DFT results

| Compound | Space group | Case | Method | Volume [Å³/atom] | experiment |
|---|---|---|---|---|---|
| NbN | Fm-3m | - | LDA | 10.6 | volume 10.57 Å³/atom (diffraction) |
| CuAl3 | C2/m | -1.2% strain applied along the [100] axis | EAM (force field) | 14.0 | - |
| WTaCN | Pm | - | SevenNet-0 (machine-learned potential) | 11.0 | - |
| Pb2HfTiO6 | P4/mmm | at 20 gigapascals | MACE-MPA-0 (machine-learned potential) | 12.3 | - |
| As2Se3 | R-3m | - | PBE+D3(BJ) | 22.4 | As2Se3 (P21/c): volume 25.93 Å³/atom (diffraction) |
| Pd3Bi2Se2 | C2/m | +2% biaxial strain in the (010) plane | PBE | 23.5 | - |
| In3GaP2As2 | Pmm2 | - | PET-OMAD-S (machine-learned potential) | 25.4 | - |
| LiPtGa2 | Fm-3m | - | PBE | 14.8 | volume 13.87 Å³/atom (diffraction) |